Simulation summary

HSE run on CdSiAsP [I212121] finished: theoretical band gap = 1.86 eV
HSE run on Ba2ZnP2 [Ibam] finished: theoretical direct band gap = 1.39 eV, bandgap calculated with spin–orbit coupling (SOC) = 1.21 eV
r²SCAN+U run on scheelite SrWO4 finished: bulk modulus K = 74 GPa; vs measured: bulk modulus = 63 GPa (scheelite, powder, ADXRD in diamond-anvil cell)
r²SCAN with independent particles and G0W0's gap, where absorption reaches 1 per μm run on rutile GeO2 [P4_2/mnm], gap: G0W0, wavelength: 589, thickness: 500 (remark: 0.83 eV above the gap) finished: absorption onset (α = 1 μm⁻¹) = 5.32 eV
r²SCAN run on NdCo9Ga4 [I4/mcm] finished: mass per unit volume = 8.46 g cm⁻³, decomposition energy (negative if stable) = 56 meV per atom, D(E_F) = 0.84 per eV per atom
r²SCAN+rVV10 run on K2MgGeSe4 [I-42m] finished: bulk modulus K = 27 GPa
r²SCAN run on Rb2PtAs2 [Cmcm] finished: cell volume per atom = 31.0 Å3/atom
r²SCAN run on Tl2Ag2ThSe4 [C2/m] finished: mass per unit volume = 7.91 g cm⁻³, decomposition energy (negative if stable) = -18 meV per atom, energy of cohesion = 3.82 eV/atom
r²SCAN run on BaMg2(PO4)2 [R-3] finished: magnetic moment per atom = 0.00 μB per atom
HSEsol run on HfV2O6 [Pbcn] finished: cell volume per atom = 9.9 Å3/atom
r²SCAN run on ZnAlPSe [R3m], (01-18) slab finished: surface energy σ = 0.73 J m-2
r²SCAN run on Cd2Si2AsP3 [C2] finished: mass per unit volume = 4.26 g cm⁻³, decomposition energy (negative if stable) = 3 meV per atom, energy of cohesion = 3.33 eV/atom
r²SCAN run on CaRh5P3 [Cmcm] finished: bulk modulus K = 180 GPa
r²SCAN+DMFT at 600 K with a fixed double counting run on FeCo [Fd-3m], double counting: fixed, bands: r2scan, kelvin: 600 finished: magnetic-ion contribution to the states at the poorer edge of the DMFT gap (0 if there is no gap or a wide band sets it) = 0.00 %, mean persistent Fe moment (DMFT) = 1.96 μ_B
r²SCAN+DMFT at 600 K with a fixed double counting, paramagnetic run on La3Mn4Sn4 [Immm] finished: charge gap of the paramagnetic DMFT solution = 0.0 eV, highest DMFT-calculated instantaneous local moment along the quantization axis = 3.84 μ_B, largest long-lived local moment along one axis in paramagnetic DMFT = 3.73 μ_B
r²SCAN run on HfTi5N5 [Cm] finished: theoretical band gap = 0.00 eV